Simulation summary

ordered Hf₀.₇₅Zr₀.₂₅O₂ (space group Pmm2)
functional: LDA
distance from zirconium to the furthest atom in its first coordination sphere: 2.332 Å

8H-zinc monosulfide (space group P6₃mc), (0001) plane strained biaxially by -1%
functional: GLLB-SC
direction-averaged hole mass mh (harmonic mean): 0.475 m₀
lab value: unstrained ZnS (phase not stated): hole mass 0.58 m_e

K₅NBr₂ (space group P4/mmm)
functional: r2SCAN
remark: doubtful
DOS near EF (about ±0.2 eV): 0.145 states/eV per atom

wurtzite aluminum monophosphide (space group P6₃mc), 1 GPa
functional: PBE+D3
average volume per atom: 20.3 A^3/atom

lanthanum iron oxide (space group R3̄c), without spin polarization
functional: MS2
calculated band-gap energy: 0.00 eV

β-trisilicon tetranitride (space group P6₃/m), P63 starting geometry
functional: HSE03
calculated lowest direct bandgap: 5.725 eV
lab value: Si3N4 (Fd-3m): band gap 4.85 eV (powder, soft X-ray emission and absorption)

cubic barium difluoride, +0.8% uniaxial deformation along [111]
functional: PBE+D3
average volume per atom: 20.3 A^3/atom
lab value: unstrained BaF2 (Fm-3m): volume 19.86 Å³/atom (diffraction)

InCu₂AuSn₂ (space group I4mm)
functional: PBEsol
formation energy per atom: -0.04 eV/atom